When Sr3SiO (Pnma, No. 62) ([010]–[001] shear strain: +2.25%) is calculated with PBEsol0, the calculated energy band gap is 1.34 eV. Measurements on unstrained Sr3SiO (Pnma) find a band gap of 0.84 eV (powder, diffuse reflectance).